Calculated properties

At the a calculation of Ce³⁺'s light (PBEsol ΔSCF and a learned potential's force constants) level, orthorhombic YBO3 (space group Cmcm) shows a Ce³⁺ emission bandwidth at 300 K (each of the two bands) of 158 meV.

According to a calculation of Ce³⁺'s light (r2SCAN+U ΔSCF and a learned potential's force constants), tetragonal LaOBr (space group P4/nmm) has a Ce³⁺ emission bandwidth at 300 K (each of the two bands) of 248 meV.

At the a calculation of Ce³⁺'s light (r2SCAN+U ΔSCF and a learned potential's force constants) level, rhombohedral SrLa2SnO6 (space group R-3) (remark: in a strongly distorted host) shows a Ce³⁺ emission bandwidth at 300 K (each of the two bands) of 487 meV.